HSE06 hybrid DFT run on TiRh₂Ge₂ in No. 139, +3% biaxial (001) strain at constant perpendicular cell length finished: computed energy band gap = 0.00 eV
HSE06 hybrid DFT run on RbPBr₆ in No. 12, under biaxial strain of +3% in the (001) plane finished: lowest zone-centre optic mode frequency (negative when imaginary) = 21.70 1/cm
PET-OMAD-S (machine-learned potential) run on WNbMo₆ in No. 38 finished: formation energy per atom = -0.04 eV/atom
SCAN run on Hf₂SiPTe₂ in No. 115 finished: N(E) within ~0.2 eV of EF = 0.216 states/eV per atom
HSE06+D3(BJ) run on Ga4TeS3 in P3m1, -1.5% biaxial strain in the (0001) plane finished: computed minimum direct energy gap = 1.027 eV, mean biaxial stress (tension positive) = -2.215 GPa, strain energy per atom = 4.448 meV per atom
vdW-DF2 run on NaSrZnBi in No. 216 finished: compression modulus = 23 GPa
PBEsol+D3(BJ) run on GaSnSe₃ in No. 162 finished: formation energy per atom = -0.29 eV/atom
PET-OMAD-S (machine-learned potential) run on CrB-type VB in Cmcm, +2.4% biaxial strain in the (100) plane finished: V/N = 9.2 Å^3/atom [experiment: unstrained VB (Cmcm): volume 9.43 Å³/atom (diffraction)]